crystal; case; experiment; theory; remark; result
hexagonal tungsten disilicide; neutral W monovacancy (VW), W-rich limit, 27-atom supercell; -; r2SCAN meta-GGA; doubtful: it includes the strain energy of another functional's geometry; defect formation enthalpy ΔH_f 2.3 eV
c-boron phosphide(110); film thickness 8.0 Å; BP (F-43m): smallest direct gap = 4.25 eV (film, photo- and electroreflectance); DFT (PBE); -; calculated minimum direct band gap 1.153 eV